[Stillinger-Weber (force field)] rhombohedral Zn2STe [No. 160]: cell volume per atom = 24 A^3/atom
[SCAN] cubic KTO: cell volume per atom = 13 A^3/atom; vs experimental value: volume 12.69 Å³/atom (298 K, diffraction)
[SevenNet-0 (machine-learned potential)] trigonal RhAg2CuAl4 [No. 156]: cell volume per atom = 16 A^3/atom
[DFT (PBEsol)] monoclinic Mg6IrRh2Cu3 [No. 12]: cell volume per atom = 15 A^3/atom
[PBEsol+D3(BJ)] zincblende mercury telluride, -1.5% uniaxial strain parallel to [110]: cell volume per atom = 33 A^3/atom; vs experimental value: unstrained HgTe (F-43m): volume 33.70 Å³/atom (diffraction)
[MACE-MPA-0 (machine-learned potential)] cubic PtRhSi [No. 216]: cell volume per atom = 15 A^3/atom
[DFT (PBEsol)] tetragonal Ti4Zn [No. 139], under biaxial strain of -2.4% in the (100) plane: cell volume per atom = 16 A^3/atom
[hybrid DFT (HSE06)] orthorhombic FePb [No. 65]: cell volume per atom = 22 A^3/atom
[HISS] tetragonal Zr6Ti4CuAg [No. 139]: cell volume per atom = 20 A^3/atom
[GFN1-xTB (tight binding)] rhombohedral GaAl3BP5 [No. 160]: cell volume per atom = 20 A^3/atom
[rev-vdW-DF2] 1T-HfS2 [P-3m1], at 4.5 GPa: cell volume per atom = 20 A^3/atom
[SevenNet-l3i5 (machine-learned potential)] tetragonal dicopper antimonide (Cu2Sb) [No. 129]: cell volume per atom = 16 A^3/atom; vs experimental value: volume 16.28 Å³/atom (diffraction)